Calculated properties

Q: What does vdW-DF3-opt1 give for MgPb2S2Se2Sn (P2/m)?
A: The V/N is 24.9 Å³/atom.

Q: What does r²SCAN+D3(BJ) give for As2BrIZn4 (I-4)?
A: The V/N is 25.6 Å³/atom.

Q: What does PBEsol give for Ni2Ta5 (I4/mmm)?
A: The wavenumber of the lowest-lying optical phonon at the Brillouin zone centre (negative if imaginary) is 62.83 cm-1.

Task: estimate the CHGNet 0.3.0 (machine-learned potential) result for AlGaN2 (R3m) (biaxial ε∥ = +2.4%, (0001) plane).
Answer: E_strain 12.45 meV/atom and mean in-plane normal stress in the tension-positive convention 7.420 GPa

Q: What does r²SCAN give for MgCdPb2Sb4 (I-4) (remark: without LO-TO splitting)?
A: The ω_max(Γ) is 255 cm-1.

In the lab, unstrained W (Im-3m) shows a volume of 15.85 Å³/atom (diffraction).
Q: What does EAM (force field) give for body-centered cubic wolfram (uniaxially strained by +1% along [111])?
A: The V/N is 15.5 Å³/atom.

Task: estimate the r²SCAN+D3(BJ) result for SSeSi2Te2 (Cm).
Answer: E_form -0.33 eV/atom

Task: estimate the r²SCAN result for CaZnGa2 (Cmcm).
Answer: V/N 19.2 Å³/atom

Task: estimate the GFN1-xTB (tight binding) result for AsGa3InP3 (Amm2) (uniaxially strained by +1% along [001]) (remark: without LO-TO splitting).
Answer: ω_max(Γ) 336 cm-1

Q: What does HSE06 give for CdMoN2 (P63mc)?
A: The electronic DOS in a window of about ±0.2 eV centered on the Fermi energy is 0.091 states/eV per atom.

Task: estimate the PET-MAD-S 1.6 (machine-learned potential) result for hexagonal zirconium(II) oxide (ε = +1.6% along [1-100], all other strain components zero).
Answer: E_strain 3.454 meV/atom and uniaxial stress (tension positive) 5.234 GPa

Task: estimate the r²SCAN result for WCo (Pmma) (+1.5% biaxial strain in the (001) plane).
Answer: a-axis length 4.327 Å, b-axis lattice constant 2.681 Å, lattice constant c 4.502 Å, ρ 15.44 g/cm3, mean nearest-neighbor separation 2.566 Å and distance from tungsten to the closest atom in its first coordination shell 2.566 Å

Task: estimate the OFR2 result for B3CPt8 (P4/mmm).
Answer: electronic DOS in a window of about ±0.4 eV centered on the Fermi energy 0.330 states/eV per atom

Q: What does PBEsol give for Bi2Ca5O2 (P4/mmm)?
A: The B0 is 55 GPa.

Q: What does r²SCAN give for GeNi2Si5Sr2 (Amm2) (pressurized to 4 GPa) (remark: without LO-TO splitting)?
A: The ω_max(Γ) is 369 cm-1.

Q: What does r²SCAN give for B3GaP4 (P3m1) (remark: without LO-TO splitting)?
A: The ω_max(Γ) is 766 cm-1.

Q: What does HSE06 give for Cd2Mg3Se5 (I-4m2) (using the Mg3Hg2Se5 cell parameters) (remark: without LO-TO splitting)?
A: The ω_max(Γ) is 318 cm-1.

Q: What does N12 give for Na2Ag2SeTe (P-6m2)?
A: The E_form is -0.44 eV/atom.

Q: What does r²SCAN give for Cu2Mg3Tl (P4/mmm) (remark: doubtful: the k-mesh, or the interpolation on it, may be too coarse)?
A: The a-axis length is 3.143 Å and the lattice constant c is 11.04 Å.

Q: What does sX-LDA give for BeCu2SiTe4 (I-42m)?
A: The calculated band gap is 0.61 eV.

Measurements on Rb2O (Fm-3m) find a = 6.74 Å (fluorite, X-ray diffraction) and a density of 4.05 g/cm³ (fluorite, X-ray).
Task: estimate the PBEsol result for antifluorite dirubidium oxide (Fm-3m).
Answer: a-axis length 6.701 Å, ρ 4.126 g/cm3, mean nearest-neighbor separation 2.902 Å and minimum nearest-neighbour distance for Rb 2.902 Å

Q: What does r²SCAN give for Ag6AlCa2Ga3 (P-6m2)?
A: The wavenumber of the lowest-lying optical phonon at the Brillouin zone centre (negative if imaginary) is 43.33 cm-1.

Task: estimate the HSE12s result for AlCo2La (R-3m) (using the LaPd2Al cell parameters) (remark: doubtful).
Answer: wavenumber of the lowest-lying optical phonon at the Brillouin zone centre (negative if imaginary) 94.41 cm-1

As measured, MoS2Se2W (alloy, P63/mmc) has an optical gap of 1.74 eV (nanostructure, UV-Vis absorbance).
Task: estimate the r²SCAN+rVV10 result for MoS2Se2W (Cm).
Answer: calculated direct band gap 1.602 eV